DFT results

CdFe3N4 (Pc) by MACE-MPA-0 (machine-learned potential) => mean atomic volume 11 Å³/atom
Cu$_{3}$AuS$_{2}$ (copper gold sulfide) (R32, rhombohedral), +1.5% uniaxial deformation along [0001] by PBEsol => mean atomic volume 18 Å³/atom
SnTiH$_{6}$ (tin titanium hydride) (Fm-3m, cubic) by r2SCAN => mean atomic volume 13 Å³/atom
Sc-W-Fe compound ScWFe (Imma, orthorhombic) by MACE-MPA-0 (machine-learned potential) => mean atomic volume 16 Å³/atom
Ta-V-Ag compound Ta$_{5}$VAg$_{2}$ (P-4m2, tetragonal) by MACE-MPA-0 (machine-learned potential) => mean atomic volume 17 Å³/atom
Sc$_{3}$N (scandium nitride) (R-3c, rhombohedral), under biaxial strain of -1.5% in the (10-10) plane by PBEsol => mean atomic volume 17 Å³/atom
Sc-Hf-Ir-Co compound ScHfIrCo (F-43m, cubic), under biaxial strain of +1% in the (110) plane by LDA => mean atomic volume 16 Å³/atom
Mn-Co-Al-Ga compound MnCo$_{2}$Al$_{2}$Ga$_{2}$ (F222, orthorhombic) by PBEsol => mean atomic volume 13 Å³/atom
Mn$_{2}$Ir$_{3}$Ge (manganese iridium germanide) (P-3m1, trigonal), pressure: 6 GPa by rVV10 => mean atomic volume 14 Å³/atom
MgLa2Li3Al4 (P-4m2) by r2SCAN+SOC => mean atomic volume 23 Å³/atom
ordered Ga$_{0.5}$Al$_{0.5}$N (C2/m, monoclinic) by PBEsol+D3 => mean atomic volume 12 Å³/atom
GeSi$_{5}$ (P-3m1, trigonal), +1% uniaxial deformation along [0001] by PBEsol => mean atomic volume 21 Å³/atom
MgZr6Al (Cmmm), P4/mmm order by r2SCAN => mean atomic volume 22 Å³/atom
ordered MgSb$_{0.5}$As$_{1.5}$ (Cmc2$_{1}$, orthorhombic), pressure: 1 GPa by MACE-MPA-0 (machine-learned potential) => mean atomic volume 28 Å³/atom
LaTiNi$_{2}$Ge$_{2}$ (lanthanum titanium nickel germanide) (P-3m1, trigonal), under biaxial strain of +2% in the (0001) plane by PBEsol => mean atomic volume 17 Å³/atom
ErZrBi (P4/nmm) by SevenNet-0 (machine-learned potential) => mean atomic volume 27 Å³/atom
Ca$_{2}$TeSO$_{8}$ (P-4m2, tetragonal) by SevenNet-l3i5 (machine-learned potential) => mean atomic volume 29 Å³/atom
C$_{7}$H$_{9}$N (Fdd2, orthorhombic), pressure: 0.5 GPa by r2SCAN+rVV10 => mean atomic volume 9 Å³/atom [experimental value: C7H9N (Fdd2) at ambient pressure: volume 9.48 Å³/atom (120 K, diffraction)]
Sr$_{2}$Pt$_{4}$Si$_{3}$ (strontium platinum silicide) (I-4m2, tetragonal), under biaxial strain of -1% in the (100) plane by r2SCAN => mean atomic volume 19 Å³/atom
In5GaP2As4 (P4mm), at 1.5 GPa by r2SCAN => mean atomic volume 21 Å³/atom
Cu-Cd compound Cu$_{7}$Cd (Fm-3m, cubic) by r2SCAN => mean atomic volume 13 Å³/atom
LuBiO$_{4}$ (lutetium bismuth oxide) (I4$_{1}$/a, tetragonal) by HSE06 => mean atomic volume 13 Å³/atom
CuAu-ordered CuInS$_{2}$ (P-4m2, tetragonal), under biaxial strain of -1.6% in the (001) plane by LDA => mean atomic volume 20 Å³/atom [experimental value: unstrained CuInS2 (I-42d): volume 21.20 Å³/atom (diffraction)]
Si$_{2}$CGe (Cm, monoclinic), under biaxial strain of +0.75% in the (001) plane by r2SCAN => mean atomic volume 15 Å³/atom
Ac2SeTeH2 (P-3m1) by r2SCAN => mean atomic volume 24 Å³/atom
Co-Pt-Al compound Co$_{3}$PtAl$_{4}$ (Pmmm, orthorhombic) by HSE06 (remark: doubtful: a missing or small moment may come from starting with too little spin, or none) => mean atomic volume 12 Å³/atom
Sc8Ru6CoRh (Cmmm), +4.5% uniaxial strain along [010] by PET-OMAD-S (machine-learned potential) => mean atomic volume 16 Å³/atom
SrCuAs (strontium copper arsenide) (I4$_{1}$md, tetragonal) by PBEsol => mean atomic volume 22 Å³/atom
Bi$_{2}$GeO$_{5}$ (Cmc2$_{1}$, orthorhombic), under biaxial strain of -3% in the (001) plane by MACE-MPA-0 (machine-learned potential) => mean atomic volume 15 Å³/atom [experimental value: unstrained Bi2GeO5 (Cmc21): volume 14.46 Å³/atom (diffraction)]
TaWO$_{5}$ (tantalum tungsten oxide) (C2/c, monoclinic) by r2SCAN => mean atomic volume 12 Å³/atom
HfW2O8 (P-3m1) by vdW-DF2 => mean atomic volume 17 Å³/atom
SnO (tin oxide) (Pmn2$_{1}$, orthorhombic), under biaxial strain of -1% in the (100) plane by r2SCAN+rVV10 => mean atomic volume 19 Å³/atom [experimental value: unstrained SnO (P4/nmm): volume 17.46 Å³/atom (diffraction)]